Calculated properties

Crystal	Symmetry	Case	Functional	Calculated minimum direct band gap [eV]	lab value
SnGeSiO6	P2	-	HSE06@PBE	4.754	-
In2Si2O7	C2/m	at 6 GPa	rSCAN	3.871	-
MgPbTi2O6	I4mm	-	PBE0	5.152	-
ordered In0.5Sc0.5N	P3m1	-	PBE	1.577	-
pyrite-type CdSe2	-	-	LDA	0.655	-
portlandite CaH2O2	-	(0001) plane strained biaxially by +4.5%	GW (G0W0@PBE)	6.444	-
ordered Mg0.75Cd0.25S	Pm-3m	-	HSE06@PBE	2.152	-
YGa4N5	C2/m	-	r²SCANh	2.708	-
ordered In0.25Ga0.75P	P3m1	-	HSE03	1.306	-
beta-Ge3N4	P63/m	+1.5% [1-100] uniaxial strain	mBJ	3.521	-
ordered W0.5Mo0.5O3	P4mm	-	PBE+U	0.156	-
GaP	-	-	AM05	1.890	smallest direct gap = 2.74 eV (gap at the Γ point)
SnSi5	P3m1	-	rSCAN	0.682	-
HfSSe	P3m1	(0001) plane strained biaxially by +1%	GW (G0W0@PBE)	2.469	-
ordered Mg0.5Zn0.5O	Pm	(010) plane strained biaxially by -1%	HSE06@PBE	3.574	Mg0.5Zn0.5O (alloy, P63mc): band gap = 4.5 eV (film)
CdB2HfO6	R-3	-	optB88-vdW	4.642	-
Y3AlN4	P3m1	-	HSE06@PBE	3.126	-
Ba2ZrHfO6	P4/mmm	-	PBEsol	3.410	-
SiC	P3m1	-	PBE0	4.679	SiC (3C, F-43m): smallest direct gap = 6.0 eV (298 K)
In6P3As2Sb	P-4m2	strained +4.5% in shear between [100] and [001]	r²SCAN0	1.468	-
InB2N3	Cmc21	(100) plane strained biaxially by +1.5%	PBEsol	0.481	-
PbSi5N8	F-43m	-	WC	2.356	-
wurtzite Si0.5Ge0.5	P63mc	(0001) plane strained biaxially by +2%	HSE06	0.745	-
Sc2AsPO8	I-4m2	(001) plane strained biaxially by +1.5%	PBEsol	4.041	-
SnO2	P3121	-	GLLB-SC	4.123	SnO2 (P42/mnm): band gap = 3.6 eV (bulk)
ordered Ga0.8Al0.2As	Imm2	+2.25% axial strain along [010] at fixed cross-section	PBEsol	0.435	Ga0.8Al0.2As (alloy, F-43m): band gap = 1.76 eV (film, low temperature, -400 mV bias, photocurrent onset)
CaZnO2	P3m1	-	HSE06	3.353	-
GeBi3SbS7	P3m1	-	HSE06@PBE	0.984	-
ordered Hf0.25Zr0.75O2	P-4m2	biaxially strained by +1.5% in the (001) plane, cell otherwise fixed	HSE06@PBE	6.032	-
TiWO5	I4mm	-	HSE06	1.879	-
Ge2Si	P-3m1	-	LDA	0.876	-
MgSiO3	C2/m	+2.25% uniaxial strain along [010], other dimensions held	PBE	4.436	unstrained MgSiO3 (enstatite, Pbca): band gap = 8.8 eV (300 K, normal-incidence specular reflectance)